{"compound": "CsCl-type FeAl", "measured": "volume 12.32 Å³/atom (diffraction)", "method": "CHGNet 0.3.0 (machine-learned potential)", "average volume per atom [Å3/atom]": 11.8}
{"compound": "ZrMoN2", "space_group": "P-3m1", "system": "biaxially strained by -1.5% in the (11-20) plane", "method": "PET-OMat-S (machine-learned potential)", "average volume per atom [Å3/atom]": 11.0}
{"compound": "Pb8S7Se", "space_group": "P2/m", "system": "-0.75% biaxial strain in the (001) plane", "method": "MACE-MPA-0 (machine-learned potential)", "average volume per atom [Å3/atom]": 27.4}
{"compound": "Ni2Ga6B4O17", "space_group": "Cm", "method": "PBE+U", "average volume per atom [Å3/atom]": 12.4}
{"compound": "B20 MnSi", "space_group": "P213", "measured": "volume 11.82 Å³/atom (diffraction)", "method": "PET-OMat-S (machine-learned potential)", "average volume per atom [Å3/atom]": 11.6}
{"compound": "GeSb2S4", "space_group": "R-3m", "method": "rev-vdW-DF2", "average volume per atom [Å3/atom]": 22.4}
{"compound": "CdI2-type RhTe2", "measured": "RhTe2 (Pa-3): volume 22.27 Å³/atom (diffraction)", "method": "GGA-PBE", "average volume per atom [Å3/atom]": 24.8}
{"compound": "MgSiO3", "space_group": "C2/m", "system": "biaxially strained by +1% in the (001) plane", "measured": "unstrained MgSiO3 (Pbca): volume 10.40 Å³/atom (diffraction)", "method": "MACE-MPA-0 (machine-learned potential)", "average volume per atom [Å3/atom]": 9.5}
{"compound": "ordered Zn0.5Hg0.5La2Se4", "space_group": "I-4", "system": "biaxially strained by -1% in the (001) plane", "method": "GGA-PBE", "average volume per atom [Å3/atom]": 32.1}
{"compound": "NiCdGe8", "space_group": "C222", "method": "PET-OMat-S (machine-learned potential)", "average volume per atom [Å3/atom]": 19.0}
{"compound": "Al3AsP2", "space_group": "P3m1", "method": "r²SCAN", "average volume per atom [Å3/atom]": 21.2}
{"compound": "Au3InGa2C3", "space_group": "P-62m", "method": "GGA-PBEsol", "average volume per atom [Å3/atom]": 15.8}
{"compound": "Fe", "space_group": "I4/mmm", "system": "+1.6% biaxial strain in the (001) plane", "measured": "unstrained Fe (Im-3m): volume 11.64 Å³/atom (10 K, diffraction)", "method": "EAM (force field)", "remark": "doubtful: it relaxed to a cell whose proportions differ from the given one's by over 8%", "average volume per atom [Å3/atom]": 11.3}
{"compound": "L12 AlFe3", "space_group": "Pm-3m", "method": "r²SCAN", "average volume per atom [Å3/atom]": 12.1}
{"compound": "SrMnSbF", "space_group": "P4/nmm", "system": "-1.5% axial strain in the [001] direction", "method": "GGA-PBEsol", "average volume per atom [Å3/atom]": 20.6}
{"compound": "ordered Hf0.5Ti0.5", "space_group": "Pm-3m", "method": "GGA-PBEsol", "average volume per atom [Å3/atom]": 18.9}
{"compound": "thiospinel CuTi2S4", "space_group": "Fd-3m", "system": "+2% biaxial strain in the (001) plane", "measured": "unstrained CuTi2S4 (Fd-3m): volume 17.89 Å³/atom (293 K, diffraction)", "method": "MACE-MPA-0 (machine-learned potential)", "average volume per atom [Å3/atom]": 18.3}
{"compound": "Y3Ru", "space_group": "Pnma", "method": "LAK", "average volume per atom [Å3/atom]": 28.1}
{"compound": "Pt", "space_group": "Fm-3m", "system": "at 3 GPa", "measured": "Pt (Fm-3m) at ambient pressure: volume 15.08 Å³/atom (diffraction)", "method": "MACE-MPA-0 (machine-learned potential)", "average volume per atom [Å3/atom]": 15.5}
{"compound": "α-quartz SiO2", "space_group": "P3221", "measured": "volume 12.62 Å³/atom (diffraction)", "method": "r²SCAN", "average volume per atom [Å3/atom]": 12.6}
{"compound": "ZnAl2O4 spinel", "space_group": "Fd-3m", "measured": "volume 9.44 Å³/atom (diffraction)", "method": "GGA-PBEsol", "average volume per atom [Å3/atom]": 9.5}
{"compound": "HfZrAlN3", "space_group": "P3m1", "method": "PET-OMat-S (machine-learned potential)", "average volume per atom [Å3/atom]": 10.9}
{"compound": "cubic SrTiO3", "system": "biaxially strained by -1% in the (111) plane", "measured": "unstrained SrTiO3 (Pm-3m): volume 11.85 Å³/atom (diffraction)", "method": "PET-OMAD-S (machine-learned potential)", "average volume per atom [Å3/atom]": 11.6}
{"compound": "ordered Zr0.5Ti0.5N", "space_group": "P-6m2", "system": "biaxially strained by -1.5% in the (0001) plane", "method": "LDA", "average volume per atom [Å3/atom]": 10.1}
{"compound": "PtNiSi2", "space_group": "Pmc21", "system": "-4.5% uniaxial strain along [001]", "method": "PET-OMAD-S (machine-learned potential)", "average volume per atom [Å3/atom]": 13.1}
{"compound": "CaIrO3-type Ga2O3", "measured": "Ga2O3 (C2/m): volume 10.44 Å³/atom (273 K, diffraction)", "method": "r2SCAN+D4", "average volume per atom [Å3/atom]": 9.1}
{"compound": "WRe7", "space_group": "Pmmm", "system": "-1.5% axial strain in the [100] direction", "method": "EAM (force field)", "average volume per atom [Å3/atom]": 14.8}
{"compound": "W3MoS3Se5", "space_group": "P3m1", "system": "-2.4% biaxial strain in the (0001) plane", "method": "PBE+D3(BJ)", "average volume per atom [Å3/atom]": 18.1}
{"compound": "ordered In0.25Ga0.75Te0.5Se0.5", "space_group": "P3m1", "method": "LDA", "average volume per atom [Å3/atom]": 27.5}
{"compound": "NbBGe2", "space_group": "R3m", "method": "PET-OMat-S (machine-learned potential)", "average volume per atom [Å3/atom]": 15.6}
{"compound": "ordered Zr0.25Ti0.75S2", "space_group": "C222", "system": "biaxially strained by -0.5% in the (001) plane", "method": "MACE-MPA-0 (machine-learned potential)", "average volume per atom [Å3/atom]": 21.0}
{"compound": "InAuB2C2", "space_group": "P-3m1", "method": "r2SCAN+rVV10", "remark": "doubtful: it relaxed to a cell whose proportions differ from the given one's by over 8%", "average volume per atom [Å3/atom]": 11.4}